When Sr4Se2BrCl3 in No. 8 is calculated with r2SCAN+SOC, the mean atomic volume is 31.5 Å³ per atom.
We ran HSE06 hybrid DFT on Sr2MnSnO6 in I4/m and found that its ΔHf is -2.25 eV atom⁻¹.
When LiAg2In3O6 in No. 12 is calculated with r2SCAN meta-GGA (remark: doubtful), the static k value is 9.1.
When SrHg2Mg2 in No. 139 is calculated with r2SCAN meta-GGA, the ΔHf is -0.40 eV atom⁻¹.
We ran HISS+SOC on Na2LiGaI4 in No. 139 and found that its wavenumber of the lowest-lying optical phonon at the Brillouin zone centre (negative if imaginary) is -89.72 cm⁻¹.
We ran TASK on SnZn4Se5 in No. 119 and found that its directional harmonic mean hole mass ⟨1/mh*⟩⁻¹ is 1.005 m₀.
We ran SevenNet-l3i5 (machine-learned potential) on SnSiGe2 in No. 160 (-3% biaxial strain in the (0001) plane) and found that its strain energy Es is 16.91 meV per atom and its average of the two in-plane principal stresses (tension taken as positive) is -3.651 GPa.
We ran PET-OMat-S (machine-learned potential) on LuAu4In in Cmmm and found that its wavenumber of the lowest-lying optical phonon at the Brillouin zone centre (negative if imaginary) is 35.55 cm⁻¹.
We ran r2SCAN+D3(BJ) on TeP2O6F2 in No. 147 (+1% biaxial strain in the (0001) plane) and found that its strain energy Es is 0.422 meV per atom and its average of the two in-plane principal stresses (tension taken as positive) is 0.473 GPa.
We ran DFT (PBEsol) on Zn3Al in C2/m and found that its mean atomic volume is 14.8 Å³ per atom.
When LaSO in I4/mmm is calculated with r2SCAN meta-GGA, the a-axis lattice constant is 4.051 Å, the lattice parameter c is 15.03 Å, the density ρ is 5.036 g/cm³ and the average nearest-neighbour interatomic distance is 2.286 Å.
When Ba5TeSe4 in Immm is calculated with DD-PBE0, the calculated VBM–CBM gap is 2.99 eV.
When monoclinic Ga2O3 (+2% uniaxial strain along [010], other dimensions held) is calculated with GW (G₀W₀@r2SCAN), the calculated lowest direct bandgap is 4.335 eV. When unstrained Ga2O3 (β, monoclinic, C2/m) is measured, the smallest direct gap is 4.76 eV.
We ran r2SCAN meta-GGA on MnCoNiIn in No. 216 and found that its density ρ is 8.797 g/cm³, its average nearest-neighbour interatomic distance is 2.602 Å, its a-axis lattice constant is 6.009 Å and its mean bond length between the In site and its 8 nearest neighbours is 2.602 Å.
We ran TM on Ba2As in Fm-3m and found that its ΔHf is -0.95 eV atom⁻¹.
When GeSi3 in No. 10 (-0.5% biaxial strain in the (010) plane) is calculated with PET-OMat-S (machine-learned potential) (remark: without LO-TO splitting), the maximum zone-center phonon frequency (no LO-TO splitting) is 493 cm⁻¹. Experimentally, Si0.75Ge0.25 (diamond-type random alloy, Fd-3m) has a highest zone-centre phonon of 502 cm⁻¹ (film, 300 K, Raman scattering).
When Sr2TeI2 in No. 164 is calculated with PET-MAD-S 1.6+D3(BJ) (machine-learned potential), the B0 is 17 GPa.
We ran HSE06 hybrid DFT on Ga2AlB2As5 in R3m and found that its effective mass of electrons is 0.23 m₀.
When Al3As3Si3SeS2 in No. 157 is calculated with rVV10, the ΔHf is -0.49 eV atom⁻¹.
We ran rVV10 on TaPt2S3TeSe2 in Cm and found that its B0 is 42 GPa.
When SrPb2Bi in No. 123 (+0.8% biaxial strain in the (110) plane) is calculated with vdW-DF-C09 (remark: doubtful), the electronic DOS in a window of about ±0.2 eV centered on the Fermi energy is 0.563 states/eV per atom.
We ran vdW-DF on Cd2SbAsS4Br2 in No. 8 and found that its mean atomic volume is 26.5 Å³ per atom.
When MgZnSi2As4 in No. 82 is calculated with PET-OMat-S (machine-learned potential), the mean atomic volume is 23.2 Å³ per atom.
When ScInOSe2 in P4/nmm is calculated with DFT (PBEsol), the electronic DOS in a window of about ±0.2 eV centered on the Fermi energy is 0.305 states/eV per atom, the VRH shear modulus G is 23.06 GPa, the Hill-averaged Young's modulus is 60.27 GPa, the Poisson's ratio (Voigt–Reuss–Hill average) is 0.307, the vL (polycrystal) is 3.867 km s⁻¹ and the aggregate shear-wave velocity VS is 2.040 km s⁻¹.